DFT results

lithium calcium orthosilicate [#121] | r²SCAN | V/N: 10.2 Å³/atom; vs experimental value: volume 10.33 Å³/atom (diffraction)
NaI2F [#187] | r²SCAN | V/N: 30.6 Å³/atom